Within r²SCAN+D3(BJ), H₂SeCl (space group #1) (under 2 GPa) (remark: without LO-TO splitting) is found to have a highest zone-center phonon frequency of 2358 cm⁻¹.
WRu2Zn (space group Fm-3m) (at 2.5 GPa) was studied in DFT (PBEsol), where its volume equals 14 Å³ per atom.
CsTlHgS2 (space group P2/c) was studied in N12, where its formation energy equals -0.5 eV per atom.
Within hybrid DFT (HSE06), In₂B₆N₅P₃ (space group #156) is found to have a calculated band gap of 0.0 eV.
BiSbSeTe₂ (space group #10) was studied in vdW-DF3-opt1, where its energy of mixing from Sb2SeTe2 and Bi2SeTe2 in the R-3m structure equals 1.889 meV/atom.
Within optB86b-vdW, IrSn₂ (space group #140) is found to have a volume of 20 Å³ per atom. When IrSn2 (Fm-3m) is measured, the volume is 21.22 Å³/atom (diffraction).
InMnGaF₆ (space group #149) (+3% (0001) biaxial strain) was studied in r²SCAN+rVV10, where its net magnetic moment equals 0.6 μB per atom.
Within hybrid DFT (HSE06), ZnZrF₆ (space group #148) is found to have a calculated band gap of 8.5 eV.
SrMgAgSn2 (space group I-4m2) (+3% uniaxial strain along [001], other dimensions held) was studied in HSE03, where its density of states within about 0.2 eV of the Fermi level equals 0.211 states/eV per atom, its energy relative to the unstrained cell equals 6.699 meV/atom and its uniaxial stress, positive in tension equals 2.579 GPa.
Within HSE12s, AuCu (space group #51) is found to have a calculated band gap of 0.0 eV.
Within HSE06+D3(BJ), SbNS₂F₆ (space group #12) (under 3 GPa) is found to have a volume of 15 Å³ per atom.
Within DFT (r2SCAN), Ga2SeTe2 (space group Imm2) (remark: doubtful) is found to have a mean electron effective mass of 0.16 electron masses.
Within DFT (r2SCAN), ScIr₃B₂ (space group #191) is found to have a formation energy of -0.7 eV per atom.
BaSn₂ (space group #227) was studied in MS-PBEl (remark: doubtful), where its density of states within about 0.2 eV of the Fermi level equals 0.606 states/eV per atom.
Within DFT (PBEsol), ordered MgSi₀.₅Ge₀.₅Sb₂ (space group #82) is found to have a longitudinal speed of sound in a polycrystal of 4.005 km/s, a transverse speed of sound in a polycrystal of 2.062 km/s and an elastic Debye temperature of 220.1 K.
Within SevenNet-l3i5 (machine-learned potential), Li₂ZnBr₄ (space group #82) is found to have an elastic constant C44 of 5.54 GPa, a highest zone-centre vibration of the computed cell of 311.0 cm⁻¹, a Poisson's ratio (Hill average) of 0.347, a longitudinal speed of sound in a polycrystal of 2.115 km/s, a transverse speed of sound in a polycrystal of 1.025 km/s and an elastic Debye temperature of 112.0 K.
Within MACE-MPA-0 (machine-learned potential), Ga₂B₄As₃Bi₃ (space group #156) is found to have a bulk modulus of 82 GPa.
Within hybrid DFT (HSE06), FeSi-type RuGe (remark: doubtful) is found to have a calculated band gap of 0.6 eV. Measurements on it find a band gap of 0.15 eV (B20 cubic, ceramic, electrical resistivity).
KLu₂FeS₆ (space group #148) was studied in DFT (r2SCAN), where its density equals 4.394 g/cm³, its mean distance to the nearest neighbour equals 2.482 Å, its lattice constant a equals 7.024 Å, its lattice constant c equals 16.91 Å and its mean distance from the S site to its first shell of neighbours equals 2.341 Å.
Within HSE12s, K₂AgOI (space group #123) (lattice fixed to that of K₂NaOI) is found to have a calculated smallest direct gap of 2.689 eV.
ordered In₀.₅Al₀.₅S (space group #62) was studied in HSE12, where its calculated smallest direct gap equals 1.822 eV.
Mg₂TaO₃ (space group #164) was studied in hybrid DFT (HSE06) (remark: doubtful: a missing or small moment may come from starting with too little spin, or none), where its calculated band gap equals 0.0 eV.
Within DFT (r2SCAN), ordered In₀.₅Al₀.₅P₀.₂₅Sb₀.₇₅ (space group #156) is found to have a density of states within about 0.2 eV of the Fermi level of 0.036 states/eV per atom.
SnSiC (space group #164) (under uniaxial strain of +3% in the [11̄00] direction) was studied in hybrid DFT (HSE06), where its energy relative to the unstrained cell equals 9.878 meV/atom and its uniaxial stress, positive in tension equals 5.846 GPa.